Calculated properties

ordered In0.25Ga0.25Al0.5N (P3m1, No. 156) by PBE -> lowest optical phonon at the zone centre (negative if imaginary) 83.63 cm⁻¹
ZrTi2N3 (Immm) by r2SCAN -> formation energy -1.9 eV/atom
SnSi3O8 (C2) by rigid-ion Morse (force field) -> volume 15 Å³/atom
InBN2 (P-6m2, No. 187) by r2SCAN+rVV10 -> density 5.459 g/cm³, mean distance to the nearest neighbour 1.898 Å, lattice constant a 3.288 Å, lattice constant c 4.992 Å, mean distance from the In site to its 3 nearest neighbours 1.898 Å
WMo4 (I4/m), +1.5% biaxial strain in the (100) plane, other dimensions held by LDA -> density of states within about 0.2 eV of the Fermi level 0.583 states/eV per atom, energy relative to the unstrained cell 13.04 meV/atom, mean in-plane stress, positive in tension 9.724 GPa
WMoS4 (R3m), +2.25% biaxial strain in the (0001) plane by PBE+D3(BJ) -> volume 18 Å³/atom
FeGeO3 (C2/c, No. 15), +3% isotropic strain within the (001) plane by PBE -> lattice constant a 10.82 Å, lattice constant b 9.363 Å, lattice constant c 5.482 Å, density 4.577 g/cm³, mean distance to the nearest neighbour 1.822 Å, shortest distance from Fe to its first shell of neighbours 1.962 Å [expt.: FeGeO3 (C2/c): a = 9.787, b = 9.132, c = 5.195 Å (powder, X-ray diffraction, on the paper's own axes)]
LiAsO2 (P3m1) by PBE+D3(BJ) -> volume 13 Å³/atom
gadolinium lanthanum silicide (GdLaSi4) (I-4m2, No. 119) by MACE-MPA-0 (machine-learned potential) -> volume 20 Å³/atom
barium ruthenium niobium oxide (Ba2RuNbO6) (P4/mmm, No. 123), uniaxial [110] strain of +2% by LDA -> density of states within about 0.2 eV of the Fermi level 0.429 states/eV per atom, spin polarisation near the Fermi level -5.16 %, largest spin moment on one atom 0.361 μB
monoclinic ZrO2 (P21/c), -1.5% biaxial strain in the (001) plane by PBE -> longest distance from Zr to its first shell of neighbours 2.295 Å, strain normal to the (001) plane 1.455 %
CdSnO3 (R32), -1.5% biaxial strain in the (0001) plane by r2SCAN (remark: without LO-TO splitting) -> highest zone-center phonon 656 cm-1